DFT results

Compound; Symmetry; Case; Method; Remark; Result; measured
orthorhombic Nb5Mo intermetallic; Cmmm, #65; at 16 GPa; PBEsol; -; calculated bandgap 0.0 eV; -
Cr7Se8; C2/m; -; MACE-MPA-0 (machine-learned potential); -; volume per atom 19 Å^3/atom; volume 18.64 Å³/atom (diffraction)
L10 TiIr; -; -2.4% uniaxial strain along [001], other dimensions held; PBEsol; doubtful; strain energy 11.99 meV atom⁻¹; -
orthorhombic Mg4NiRhPd2Sb4; I222, #23; -; PET-OMat-S (machine-learned potential); without LO-TO splitting; highest phonon wavenumber at q = 0 (without LO–TO splitting) 251 cm^-1; -